DFT results

compound	space group	system	experiment	theory	remark	result
Cu<sub>2</sub>SnP<sub>2</sub>	P-3m1	-	-	DFT-PBEsol	-	density of states within about 0.2 eV of the Fermi level 0.446 states/eV per atom
CS2	Pna21	at 1.5 GPa	-	r²SCAN+D3(BJ)	-	calculated band gap 2.94 eV
CH4N2S	P21212	at 0.5 GPa	-	rVV10	-	electron effective mass 1.17 m_e
Li2MgCdAs2	P-4m2	-	-	sX-LDA	-	calculated band gap 1.28 eV
Sc<sub>4</sub>ZrZn<sub>5</sub>	P4/mmm	-	-	r²SCAN+D3(BJ)	-	density of states within about 0.2 eV of the Fermi level 0.766 states/eV per atom
Sr2Pt3Ag4	Fmmm	-	-	DFT (r2SCAN)	-	density of states within about 0.2 eV of the Fermi level 0.296 states/eV per atom
TiGeSe	P4/nmm	uniaxially strained by -0.5% along [100]	-	DFT (r2SCAN)	-	energy relative to the unstrained cell 0.287 meV/atom; uniaxial stress, positive in tension -0.969 GPa
Sr2SnO4	P42/ncm	+2.4% biaxial strain in the (001) plane	unstrained Sr2SnO4 (Cmce): optical gap = 4.6 eV (roughly, at an unstated temperature, by optical absorption)	DFT (r2SCAN)	-	calculated band gap 3.31 eV
LaYO3	Imma	-1% biaxial strain in the (100) plane	-	DFT-PBEsol	-	energy relative to the unstrained cell 2.806 meV/atom; mean in-plane stress, positive in tension -2.825 GPa
Cd<sub>3</sub>GeTe<sub>4</sub>	Pm-3m	-	-	rMS-RPBEl	-	volume 27.7 Å³/atom
Ba4CdO5	I4/m	-	-	hybrid DFT (HSE06)	-	calculated band gap 3.48 eV
Sn<sub>2</sub>Mg<sub>2</sub>SeTe<sub>3</sub>	R-3m	-	-	PET-OMAD-S (machine-learned potential)	-	formation energy -0.62 eV/atom
Ga<sub>2</sub>SiO<sub>5</sub>	Pnma	P = 9 GPa	-	DFT (r2SCAN)	-	volume 10.7 Å³/atom
Ta<sub>2</sub>MnPd<sub>9</sub>	I4/mmm	uniaxial [100] strain of +2.4%, laterally clamped	-	DFT (r2SCAN)	not the ground state	density of states within about 0.4 eV of the Fermi level 0.507 states/eV per atom; spin polarisation near the Fermi level 7.11 %; largest spin moment on one atom 4.453 μB; energy relative to the unstrained cell 8.654 meV/atom; uniaxial stress, positive in tension 7.254 GPa
TiIrSi	Pnma	-	-	HSE12s	-	calculated band gap 0.00 eV
AlPbTe3	P-31m	-	-	HSE06+D3(BJ)	-	calculated band gap 0.00 eV
ordered GeS<sub>0.25</sub>Te<sub>0.75</sub>	R3m	-	-	DFT (r2SCAN)	-	formation energy -0.05 eV/atom
KAuCdSe<sub>2</sub>	P2/c	-	-	r²SCAN+rVV10	-	calculated band gap 2.03 eV
MnFeAu<sub>4</sub>Pd<sub>3</sub>	P-1	ordered, space group P-1, 67% unlike pairs	-	hybrid DFT (HSE06)	doubtful: it includes the strain energy of another functional's geometry	energy relative to the Cm order -0.421 meV/atom
Hf<sub>8</sub>Mo	I4/mmm	-	-	DFT-PBEsol	-	lowest optical phonon at the zone centre (negative if imaginary) -47.27 cm⁻¹
VMoS<sub>2</sub>Se<sub>2</sub>	R3m	under biaxial strain of -0.8% in the (0001) plane	-	rev-vdW-DF2	-	volume 18.6 Å³/atom
Ba<sub>3</sub>Ga<sub>3</sub>Si<sub>2</sub>SbO<sub>14</sub>	P321	-	-	WC	-	calculated smallest direct gap 3.643 eV
C15 lanthanum dialuminide	-	-	C11 = 144 GPa	SevenNet-l3i5 (machine-learned potential)	-	shear modulus (Hill average) 14.86 GPa; Young's modulus (Hill average) 41.40 GPa; elastic constant C11 100.6 GPa; elastic constant C12 46.36 GPa; elastic constant C44 9.71 GPa; Poisson's ratio (Hill average) 0.393
Fe<sub>7</sub>Pd	I4/mmm	-	-	DFT (r2SCAN)	-	volume 12.3 Å³/atom